Calculated properties

| Formula | Symmetry | System | Method | Remark | Result | expt. |
|---|---|---|---|---|---|---|
| Co2 Ni1 Te6 | P3̄1m, No. 162 | 2D sheet, 2 layers | DFT (r2SCAN) | - | density of states within about 0.2 eV of the Fermi level 0.380 states/eV per atom | - |
| C1 Ga2 La2 Ru2 | C2/m, No. 12 | (100) surface, 12.9 Å film | hybrid DFT (HSE06) | - | density of states within about 0.2 eV of the Fermi level 0.443 states/eV per atom | - |
| C1 Cr2 Zn1 | P6₃/mmc, No. 194 | neutral missing zinc atom, 32-atom cell | DFT-PBEsol | doubtful | net spin moment of the cell 5.032 μB; largest spin moment on one atom 0.398 μB | - |
| Br6 Ca2 Hg1 | C2/m, No. 12 | 2D sheet, 3 layers | rVV10 | - | cleavage energy 0.25 J/m2 | - |
| Gd1 In1 | R3̄m, No. 166 | - | DFT-PBEsol | - | volume 26.2 Å³/atom | Gd1 In1 (P4/mmm): volume = 26.70 Å³/atom (diffraction) |
| Mg1 Pb1 S2 | C2/m, No. 12 | (100) surface, 5.6 Å film | hybrid DFT (HSE06) | - | surface energy 0.11 J/m2 | - |
| Pt1 S1 Se3 Zr1 | Pm, No. 6 | 2D sheet, 2 layers | r2SCAN+D3(BJ)-ATM | doubtful | electron affinity 4.83 eV | - |
| Ni2 Zr5 | C2/c, No. 15 | - | SevenNet-0 (machine-learned potential) | - | bulk modulus 107 GPa | - |